DFT results

A (100)-oriented surface of Ga2S3 (gallium sulfide) (Imm2) (slab thickness = 3.6 Å) was studied in hybrid DFT (HSE06), where its calculated smallest direct gap equals 3.861 eV. As measured, bulk Ga2S3 (monoclinic, Cc) has a band gap of 3.05 eV (single crystal, 300 K, thermoreflectance).